{"formula": "AcHO", "sg": "R-3m", "xc": "r2SCAN, harmonic", "softest optical mode frequency at the Γ point (r2SCAN, negative for an unstable mode) [cm^-1]": 76, "highest zone-centre mode frequency from r²SCAN, neglecting LO–TO splitting [cm^-1]": 881, "ω_min at cell-doubling q-points (r2SCAN, negative if imaginary) [cm^-1]": 37, "frequency of the leading phonon instability in r²SCAN (negative, 0 if no mode is unstable) [cm^-1]": 0, "upper limit of the r2SCAN phonon spectrum [cm^-1]": 1016, "mean vibrational frequency from the r²SCAN functional [cm^-1]": 415}
{"formula": "Li3CaSbO5", "sg": "P-1", "xc": "r2SCAN, harmonic", "softest optical mode frequency at the Γ point (r2SCAN, negative for an unstable mode) [cm^-1]": 91, "highest zone-centre mode frequency from r²SCAN, neglecting LO–TO splitting [cm^-1]": 703, "ω_min at cell-doubling q-points (r2SCAN, negative if imaginary) [cm^-1]": -39, "frequency of the leading phonon instability in r²SCAN (negative, 0 if no mode is unstable) [cm^-1]": -39, "upper limit of the r2SCAN phonon spectrum [cm^-1]": 762}
{"formula": "K3Bi2InS6", "sg": "P-3m1", "xc": "r2SCAN+rVV10, harmonic", "softest optical mode frequency at the Γ point (r2SCAN, negative for an unstable mode) [cm^-1]": 28, "highest zone-centre mode frequency from r²SCAN, neglecting LO–TO splitting [cm^-1]": 286, "ω_min at cell-doubling q-points (r2SCAN, negative if imaginary) [cm^-1]": 17, "frequency of the leading phonon instability in r²SCAN (negative, 0 if no mode is unstable) [cm^-1]": 0, "upper limit of the r2SCAN phonon spectrum [cm^-1]": 290, "mean vibrational frequency from the r²SCAN functional [cm^-1]": 154}
{"formula": "BaMgPt2O6", "sg": "P-31m", "xc": "r2SCAN, harmonic", "softest optical mode frequency at the Γ point (r2SCAN, negative for an unstable mode) [cm^-1]": 45, "highest zone-centre mode frequency from r²SCAN, neglecting LO–TO splitting [cm^-1]": 613, "ω_min at cell-doubling q-points (r2SCAN, negative if imaginary) [cm^-1]": 27, "frequency of the leading phonon instability in r²SCAN (negative, 0 if no mode is unstable) [cm^-1]": 0, "upper limit of the r2SCAN phonon spectrum [cm^-1]": 639, "mean vibrational frequency from the r²SCAN functional [cm^-1]": 370}
{"formula": "CaNi3O5", "sg": "P2_1/m", "xc": "r2SCAN, harmonic", "softest optical mode frequency at the Γ point (r2SCAN, negative for an unstable mode) [cm^-1]": -237, "highest zone-centre mode frequency from r²SCAN, neglecting LO–TO splitting [cm^-1]": 653, "ω_min at cell-doubling q-points (r2SCAN, negative if imaginary) [cm^-1]": -276, "frequency of the leading phonon instability in r²SCAN (negative, 0 if no mode is unstable) [cm^-1]": -276, "upper limit of the r2SCAN phonon spectrum [cm^-1]": 653}
{"formula": "cesium metavanadate (CsVO3)", "sg": "Pbcm", "xc": "r2SCAN, harmonic", "softest optical mode frequency at the Γ point (r2SCAN, negative for an unstable mode) [cm^-1]": 35, "highest zone-centre mode frequency from r²SCAN, neglecting LO–TO splitting [cm^-1]": 986, "ω_min at cell-doubling q-points (r2SCAN, negative if imaginary) [cm^-1]": 22, "frequency of the leading phonon instability in r²SCAN (negative, 0 if no mode is unstable) [cm^-1]": 0, "mean vibrational frequency from the r²SCAN functional [cm^-1]": 338, "r2SCAN first phonon gap ω_top/ω_bottom (no gap = 1)": 1.24}
{"formula": "MoBe4C3", "sg": "P6_3/mmc", "case": "element: Mo", "xc": "r2SCAN, harmonic", "softest optical mode frequency at the Γ point (r2SCAN, negative for an unstable mode) [cm^-1]": 127, "highest zone-centre mode frequency from r²SCAN, neglecting LO–TO splitting [cm^-1]": 871, "ω_min at cell-doubling q-points (r2SCAN, negative if imaginary) [cm^-1]": 81, "frequency of the leading phonon instability in r²SCAN (negative, 0 if no mode is unstable) [cm^-1]": 0, "upper limit of the r2SCAN phonon spectrum [cm^-1]": 939, "mean vibrational frequency from the r²SCAN functional [cm^-1]": 585}
{"formula": "Sc3BiSb2", "sg": "Immm", "xc": "r2SCAN, harmonic", "softest optical mode frequency at the Γ point (r2SCAN, negative for an unstable mode) [cm^-1]": 65, "highest zone-centre mode frequency from r²SCAN, neglecting LO–TO splitting [cm^-1]": 213, "ω_min at cell-doubling q-points (r2SCAN, negative if imaginary) [cm^-1]": 44, "frequency of the leading phonon instability in r²SCAN (negative, 0 if no mode is unstable) [cm^-1]": 0, "upper limit of the r2SCAN phonon spectrum [cm^-1]": 238, "mean vibrational frequency from the r²SCAN functional [cm^-1]": 143}
{"formula": "Cd6InSb4I3", "sg": "R3", "xc": "r2SCAN+rVV10, harmonic", "softest optical mode frequency at the Γ point (r2SCAN, negative for an unstable mode) [cm^-1]": 26, "highest zone-centre mode frequency from r²SCAN, neglecting LO–TO splitting [cm^-1]": 195, "ω_min at cell-doubling q-points (r2SCAN, negative if imaginary) [cm^-1]": 19, "frequency of the leading phonon instability in r²SCAN (negative, 0 if no mode is unstable) [cm^-1]": 0, "upper limit of the r2SCAN phonon spectrum [cm^-1]": 201, "mean vibrational frequency from the r²SCAN functional [cm^-1]": 94}
{"formula": "ErHgGa", "sg": "P63mc", "xc": "r2SCAN, harmonic", "softest optical mode frequency at the Γ point (r2SCAN, negative for an unstable mode) [cm^-1]": 73, "highest zone-centre mode frequency from r²SCAN, neglecting LO–TO splitting [cm^-1]": 183, "ω_min at cell-doubling q-points (r2SCAN, negative if imaginary) [cm^-1]": 45, "frequency of the leading phonon instability in r²SCAN (negative, 0 if no mode is unstable) [cm^-1]": 0, "upper limit of the r2SCAN phonon spectrum [cm^-1]": 191, "mean vibrational frequency from the r²SCAN functional [cm^-1]": 111}
{"formula": "Ti3Ir2ZnO", "sg": "Fd-3m", "case": "element: Zn", "xc": "r2SCAN, harmonic", "softest optical mode frequency at the Γ point (r2SCAN, negative for an unstable mode) [cm^-1]": 81, "highest zone-centre mode frequency from r²SCAN, neglecting LO–TO splitting [cm^-1]": 408, "ω_min at cell-doubling q-points (r2SCAN, negative if imaginary) [cm^-1]": 61, "frequency of the leading phonon instability in r²SCAN (negative, 0 if no mode is unstable) [cm^-1]": 0, "upper limit of the r2SCAN phonon spectrum [cm^-1]": 408, "mean vibrational frequency from the r²SCAN functional [cm^-1]": 215}
{"formula": "PtGa", "sg": "P6_3/mmc", "case": "at: M", "xc": "r2SCAN, harmonic", "softest optical mode frequency at the Γ point (r2SCAN, negative for an unstable mode) [cm^-1]": 95, "highest zone-centre mode frequency from r²SCAN, neglecting LO–TO splitting [cm^-1]": 191, "ω_min at cell-doubling q-points (r2SCAN, negative if imaginary) [cm^-1]": -27, "frequency of the leading phonon instability in r²SCAN (negative, 0 if no mode is unstable) [cm^-1]": -27, "upper limit of the r2SCAN phonon spectrum [cm^-1]": 221, "r2SCAN minimum phonon frequency at M (imaginary modes shown as negative) [cm^-1]": -27}
{"formula": "Li18ZnNi3Mn4(CO3)8F18", "sg": "P-1", "xc": "r2SCAN, harmonic", "softest optical mode frequency at the Γ point (r2SCAN, negative for an unstable mode) [cm^-1]": 60, "highest zone-centre mode frequency from r²SCAN, neglecting LO–TO splitting [cm^-1]": 1525, "ω_min at cell-doubling q-points (r2SCAN, negative if imaginary) [cm^-1]": 32, "frequency of the leading phonon instability in r²SCAN (negative, 0 if no mode is unstable) [cm^-1]": 0, "upper limit of the r2SCAN phonon spectrum [cm^-1]": 1551, "mean vibrational frequency from the r²SCAN functional [cm^-1]": 459}
{"formula": "Rb2SnTe4", "sg": "Pnma", "case": "element: Rb", "xc": "r2SCAN+rVV10, harmonic", "softest optical mode frequency at the Γ point (r2SCAN, negative for an unstable mode) [cm^-1]": 21, "highest zone-centre mode frequency from r²SCAN, neglecting LO–TO splitting [cm^-1]": 196, "ω_min at cell-doubling q-points (r2SCAN, negative if imaginary) [cm^-1]": 16, "frequency of the leading phonon instability in r²SCAN (negative, 0 if no mode is unstable) [cm^-1]": 0, "upper limit of the r2SCAN phonon spectrum [cm^-1]": 196, "mean vibrational frequency from the r²SCAN functional [cm^-1]": 82}
{"formula": "W2Si3As3S4", "sg": "P-6", "xc": "r2SCAN+D4, harmonic", "softest optical mode frequency at the Γ point (r2SCAN, negative for an unstable mode) [cm^-1]": 2, "highest zone-centre mode frequency from r²SCAN, neglecting LO–TO splitting [cm^-1]": 518, "ω_min at cell-doubling q-points (r2SCAN, negative if imaginary) [cm^-1]": 1, "frequency of the leading phonon instability in r²SCAN (negative, 0 if no mode is unstable) [cm^-1]": 0, "upper limit of the r2SCAN phonon spectrum [cm^-1]": 518, "mean vibrational frequency from the r²SCAN functional [cm^-1]": 270}
{"formula": "NaLaZn2O4", "sg": "P2_1/c", "xc": "r2SCAN, harmonic", "softest optical mode frequency at the Γ point (r2SCAN, negative for an unstable mode) [cm^-1]": -9, "highest zone-centre mode frequency from r²SCAN, neglecting LO–TO splitting [cm^-1]": 586, "ω_min at cell-doubling q-points (r2SCAN, negative if imaginary) [cm^-1]": 22, "upper limit of the r2SCAN phonon spectrum [cm^-1]": 592}
{"formula": "silica (SiO2)", "sg": "Ia-3d", "xc": "r2SCAN, harmonic", "softest optical mode frequency at the Γ point (r2SCAN, negative for an unstable mode) [cm^-1]": 67, "highest zone-centre mode frequency from r²SCAN, neglecting LO–TO splitting [cm^-1]": 1219, "ω_min at cell-doubling q-points (r2SCAN, negative if imaginary) [cm^-1]": 26, "frequency of the leading phonon instability in r²SCAN (negative, 0 if no mode is unstable) [cm^-1]": 0, "upper limit of the r2SCAN phonon spectrum [cm^-1]": 1247, "mean vibrational frequency from the r²SCAN functional [cm^-1]": 564, "observed": "SiO2 (rutile (stishovite), P42/mnm): highest zone-centre phonon = 967 cm⁻¹ (Raman scattering)"}
{"formula": "MoBO3", "sg": "R-3c", "xc": "harmonic phonons (r2SCAN, with PBEsol+U's Born charges)", "softest optical mode frequency at the Γ point (r2SCAN, negative for an unstable mode) [cm^-1]": 217, "highest zone-centre mode frequency from r²SCAN, neglecting LO–TO splitting [cm^-1]": 1261, "ω_min at cell-doubling q-points (r2SCAN, negative if imaginary) [cm^-1]": 129, "frequency of the leading phonon instability in r²SCAN (negative, 0 if no mode is unstable) [cm^-1]": 0, "upper limit of the r2SCAN phonon spectrum [cm^-1]": 1360, "mean vibrational frequency from the r²SCAN functional [cm^-1]": 541}
{"formula": "Ti4MoN2", "sg": "I4/mmm", "xc": "r2SCAN, harmonic", "softest optical mode frequency at the Γ point (r2SCAN, negative for an unstable mode) [cm^-1]": 125, "highest zone-centre mode frequency from r²SCAN, neglecting LO–TO splitting [cm^-1]": 576, "ω_min at cell-doubling q-points (r2SCAN, negative if imaginary) [cm^-1]": 53, "frequency of the leading phonon instability in r²SCAN (negative, 0 if no mode is unstable) [cm^-1]": 0, "upper limit of the r2SCAN phonon spectrum [cm^-1]": 595, "mean vibrational frequency from the r²SCAN functional [cm^-1]": 314}
{"formula": "Mg5Al16O3", "sg": "I4/mmm", "xc": "r2SCAN, harmonic", "softest optical mode frequency at the Γ point (r2SCAN, negative for an unstable mode) [cm^-1]": -56, "highest zone-centre mode frequency from r²SCAN, neglecting LO–TO splitting [cm^-1]": 547, "ω_min at cell-doubling q-points (r2SCAN, negative if imaginary) [cm^-1]": -56, "frequency of the leading phonon instability in r²SCAN (negative, 0 if no mode is unstable) [cm^-1]": -56, "upper limit of the r2SCAN phonon spectrum [cm^-1]": 642}
{"formula": "MgHfAuB3", "sg": "P-3m1", "case": "element: Au", "xc": "r2SCAN, harmonic", "softest optical mode frequency at the Γ point (r2SCAN, negative for an unstable mode) [cm^-1]": 40, "highest zone-centre mode frequency from r²SCAN, neglecting LO–TO splitting [cm^-1]": 854, "ω_min at cell-doubling q-points (r2SCAN, negative if imaginary) [cm^-1]": 21, "frequency of the leading phonon instability in r²SCAN (negative, 0 if no mode is unstable) [cm^-1]": -11, "upper limit of the r2SCAN phonon spectrum [cm^-1]": 854}
{"formula": "YGeSi", "sg": "Cmcm", "case": "element: Ge", "xc": "r2SCAN, harmonic", "softest optical mode frequency at the Γ point (r2SCAN, negative for an unstable mode) [cm^-1]": 81, "highest zone-centre mode frequency from r²SCAN, neglecting LO–TO splitting [cm^-1]": 444, "ω_min at cell-doubling q-points (r2SCAN, negative if imaginary) [cm^-1]": 59, "frequency of the leading phonon instability in r²SCAN (negative, 0 if no mode is unstable) [cm^-1]": 0, "upper limit of the r2SCAN phonon spectrum [cm^-1]": 444, "mean vibrational frequency from the r²SCAN functional [cm^-1]": 179}
{"formula": "ZrSn3O8", "sg": "Pmmm", "xc": "r2SCAN, harmonic", "softest optical mode frequency at the Γ point (r2SCAN, negative for an unstable mode) [cm^-1]": 77, "highest zone-centre mode frequency from r²SCAN, neglecting LO–TO splitting [cm^-1]": 777, "ω_min at cell-doubling q-points (r2SCAN, negative if imaginary) [cm^-1]": 53, "frequency of the leading phonon instability in r²SCAN (negative, 0 if no mode is unstable) [cm^-1]": 0, "upper limit of the r2SCAN phonon spectrum [cm^-1]": 784, "mean vibrational frequency from the r²SCAN functional [cm^-1]": 376}
{"formula": "NaCaCu2H6", "sg": "Fm-3m", "xc": "r2SCAN, harmonic", "softest optical mode frequency at the Γ point (r2SCAN, negative for an unstable mode) [cm^-1]": 179, "highest zone-centre mode frequency from r²SCAN, neglecting LO–TO splitting [cm^-1]": 1425, "ω_min at cell-doubling q-points (r2SCAN, negative if imaginary) [cm^-1]": 114, "frequency of the leading phonon instability in r²SCAN (negative, 0 if no mode is unstable) [cm^-1]": 0, "upper limit of the r2SCAN phonon spectrum [cm^-1]": 1425, "mean vibrational frequency from the r²SCAN functional [cm^-1]": 607}
{"formula": "CuBe2BS4", "sg": "I-42m", "xc": "r2SCAN, harmonic", "softest optical mode frequency at the Γ point (r2SCAN, negative for an unstable mode) [cm^-1]": 145, "highest zone-centre mode frequency from r²SCAN, neglecting LO–TO splitting [cm^-1]": 664, "ω_min at cell-doubling q-points (r2SCAN, negative if imaginary) [cm^-1]": 105, "frequency of the leading phonon instability in r²SCAN (negative, 0 if no mode is unstable) [cm^-1]": 0, "upper limit of the r2SCAN phonon spectrum [cm^-1]": 700, "mean vibrational frequency from the r²SCAN functional [cm^-1]": 376}
{"formula": "Sr3Nb4O8Te", "sg": "P2_1/m", "xc": "r2SCAN, harmonic", "softest optical mode frequency at the Γ point (r2SCAN, negative for an unstable mode) [cm^-1]": 31, "highest zone-centre mode frequency from r²SCAN, neglecting LO–TO splitting [cm^-1]": 693, "ω_min at cell-doubling q-points (r2SCAN, negative if imaginary) [cm^-1]": 13, "frequency of the leading phonon instability in r²SCAN (negative, 0 if no mode is unstable) [cm^-1]": 0, "upper limit of the r2SCAN phonon spectrum [cm^-1]": 694, "mean vibrational frequency from the r²SCAN functional [cm^-1]": 328}
{"formula": "Ti2NbB6", "sg": "P6/mmm", "xc": "r2SCAN, harmonic", "softest optical mode frequency at the Γ point (r2SCAN, negative for an unstable mode) [cm^-1]": 285, "highest zone-centre mode frequency from r²SCAN, neglecting LO–TO splitting [cm^-1]": 916, "ω_min at cell-doubling q-points (r2SCAN, negative if imaginary) [cm^-1]": 195, "frequency of the leading phonon instability in r²SCAN (negative, 0 if no mode is unstable) [cm^-1]": 0, "upper limit of the r2SCAN phonon spectrum [cm^-1]": 916, "mean vibrational frequency from the r²SCAN functional [cm^-1]": 531}
{"formula": "Sc3Se4", "sg": "Cmmm", "xc": "r2SCAN, harmonic", "softest optical mode frequency at the Γ point (r2SCAN, negative for an unstable mode) [cm^-1]": 99, "highest zone-centre mode frequency from r²SCAN, neglecting LO–TO splitting [cm^-1]": 295, "ω_min at cell-doubling q-points (r2SCAN, negative if imaginary) [cm^-1]": 57, "frequency of the leading phonon instability in r²SCAN (negative, 0 if no mode is unstable) [cm^-1]": 0, "upper limit of the r2SCAN phonon spectrum [cm^-1]": 295, "mean vibrational frequency from the r²SCAN functional [cm^-1]": 167}
{"formula": "In4AsP3", "sg": "P-43m", "xc": "r2SCAN+rVV10, harmonic", "softest optical mode frequency at the Γ point (r2SCAN, negative for an unstable mode) [cm^-1]": 61, "highest zone-centre mode frequency from r²SCAN, neglecting LO–TO splitting [cm^-1]": 320, "ω_min at cell-doubling q-points (r2SCAN, negative if imaginary) [cm^-1]": 48, "frequency of the leading phonon instability in r²SCAN (negative, 0 if no mode is unstable) [cm^-1]": 0, "upper limit of the r2SCAN phonon spectrum [cm^-1]": 338, "mean vibrational frequency from the r²SCAN functional [cm^-1]": 192}
{"formula": "InAlO3", "sg": "Pnma", "xc": "r2SCAN, harmonic", "softest optical mode frequency at the Γ point (r2SCAN, negative for an unstable mode) [cm^-1]": 101, "highest zone-centre mode frequency from r²SCAN, neglecting LO–TO splitting [cm^-1]": 705, "ω_min at cell-doubling q-points (r2SCAN, negative if imaginary) [cm^-1]": 89, "frequency of the leading phonon instability in r²SCAN (negative, 0 if no mode is unstable) [cm^-1]": 0, "upper limit of the r2SCAN phonon spectrum [cm^-1]": 759, "mean vibrational frequency from the r²SCAN functional [cm^-1]": 402}
{"formula": "Sc3Ru3GeSi2", "sg": "P-62m", "case": "element: Ge", "xc": "r2SCAN, harmonic", "softest optical mode frequency at the Γ point (r2SCAN, negative for an unstable mode) [cm^-1]": 135, "highest zone-centre mode frequency from r²SCAN, neglecting LO–TO splitting [cm^-1]": 402, "ω_min at cell-doubling q-points (r2SCAN, negative if imaginary) [cm^-1]": 85, "frequency of the leading phonon instability in r²SCAN (negative, 0 if no mode is unstable) [cm^-1]": 0, "upper limit of the r2SCAN phonon spectrum [cm^-1]": 402, "mean vibrational frequency from the r²SCAN functional [cm^-1]": 227}
{"formula": "NaBaP", "sg": "P-62m", "case": "element: Ba", "xc": "r2SCAN+rVV10, harmonic", "softest optical mode frequency at the Γ point (r2SCAN, negative for an unstable mode) [cm^-1]": 70, "highest zone-centre mode frequency from r²SCAN, neglecting LO–TO splitting [cm^-1]": 215, "ω_min at cell-doubling q-points (r2SCAN, negative if imaginary) [cm^-1]": 47, "frequency of the leading phonon instability in r²SCAN (negative, 0 if no mode is unstable) [cm^-1]": 0, "upper limit of the r2SCAN phonon spectrum [cm^-1]": 263, "mean vibrational frequency from the r²SCAN functional [cm^-1]": 141}